Simulation summary

When Y (P63/mmc) is measured, the volume is 33.18 Å³/atom (diffraction).
Task: estimate the SevenNet-0 (machine-learned potential) result for hexagonal close-packed Y.
Answer: atomic volume 32.5 Å^3/atom

Task: estimate the PET-OMAD-S (machine-learned potential) result for defect chalcopyrite HgAl2Te4.
Answer: atomic volume 31.6 Å^3/atom

Q: What does PBE give for K2NiF6 (Fm-3m)?
A: The atomic volume is 15.7 Å^3/atom.

In the lab, CuGaO2 (R-3m) shows a volume of 11.32 Å³/atom (diffraction).
Task: estimate the PBEsol+D3(BJ) result for delafossite CuGaO2 (R-3m).
Answer: atomic volume 11.0 Å^3/atom

Experiment gives V (Im-3m) at ambient pressure a volume of 13.85 Å³/atom (diffraction).
Task: estimate the PET-OMAD-S (machine-learned potential) result for body-centered cubic V (at 12 GPa).
Answer: atomic volume 12.1 Å^3/atom

Experiment gives LiCo2Ge (Fm-3m) a volume of 11.41 Å³/atom (diffraction).
Q: What does LDA give for LiCo2Ge (Fm-3m)?
A: The atomic volume is 10.3 Å^3/atom.

Experiment gives unstrained TiSi2 (Fddd) a volume of 14.14 Å³/atom (diffraction).
Task: estimate the PBE result for C54 TiSi2 (-1.5% uniaxial strain along [010]).
Answer: atomic volume 14.0 Å^3/atom

Q: What does PET-MAD-S 1.6 (machine-learned potential) give for HfZrC2 (I41/amd)?
A: The atomic volume is 12.8 Å^3/atom.

Task: estimate the r2SCAN result for 211 MAX phase Nb2AlC.
Answer: atomic volume 14.6 Å^3/atom

Q: What does PBEsol give for Pb2ZnTe3 (P-3m1)?
A: The atomic volume is 29.6 Å^3/atom.

When Li (Im-3m) is measured, the volume is 21.61 Å³/atom (293 K, diffraction).
Q: What does PBEsol give for bcc Li?
A: The atomic volume is 20.1 Å^3/atom.

Q: What does PET-OMAD-S (machine-learned potential) give for K4ICl3 (Pm-3m)?
A: The atomic volume is 34.3 Å^3/atom.

Experimentally, Ca (Fm-3m) has a volume of 43.63 Å³/atom (299 K, diffraction).
Task: estimate the PBEsol result for α-Ca.
Answer: atomic volume 40.6 Å^3/atom

When CaO (Fm-3m) at ambient pressure is measured, the volume is 13.92 Å³/atom (300 K, diffraction).
Task: estimate the rigid-ion Morse (force field) result for rock-salt CaO (Fm-3m) (at 12 GPa).
Answer: atomic volume 12.6 Å^3/atom

Experimentally, unstrained CdAs2O6 (P-31m) has a volume of 10.91 Å³/atom (293 K, diffraction).
Q: What does PBEsol give for CdAs2O6 (P-31m) (+2.25% uniaxial strain along [0001])?
A: The atomic volume is 11.4 Å^3/atom.

Task: estimate the r2SCAN result for ScTiN2 (P4/mmm) (1 + 1 superlattice).
Answer: atomic volume 10.3 Å^3/atom

Experimentally, unstrained NbC (Fm-3m) has a volume of 11.16 Å³/atom (diffraction).
Task: estimate the PET-OMat-S (machine-learned potential) result for rock-salt NbC (Fm-3m) (-0.8% biaxial strain in the (001) plane).
Answer: atomic volume 11.3 Å^3/atom

Task: estimate the revPBE+D3(BJ)+SOC result for B2PSb (R3m) (+2% biaxial strain in the (0001) plane).
Answer: atomic volume 14.9 Å^3/atom

Task: estimate the SevenNet-l3i5 (machine-learned potential) result for TaNbN (P3m1).
Answer: atomic volume 13.7 Å^3/atom

Q: What does PBEsol give for In2AlPSb2 (I-4m2)?
A: The atomic volume is 29.6 Å^3/atom.

As measured, unstrained PtS (P42/mmc) has a volume of 18.36 Å³/atom (diffraction).
Task: estimate the PET-OMat-S (machine-learned potential) result for cooperite (PtS) (-2% biaxial strain in the (001) plane).
Answer: atomic volume 18.6 Å^3/atom

Task: estimate the LDA result for CaCu5-type LaCu5 (P6/mmm).
Answer: atomic volume 14.6 Å^3/atom

Task: estimate the SevenNet-0 (machine-learned potential) result for NbMo2Al (P4/mmm) (remark: doubtful: it relaxed to a cell whose proportions differ from the given one's by over 8%).
Answer: atomic volume 16.4 Å^3/atom

Experimentally, RuAl (Pm-3m) has a volume of 13.39 Å³/atom (diffraction).
Task: estimate the PET-OMAD-S (machine-learned potential) result for RuAl (P3m1).
Answer: atomic volume 14.1 Å^3/atom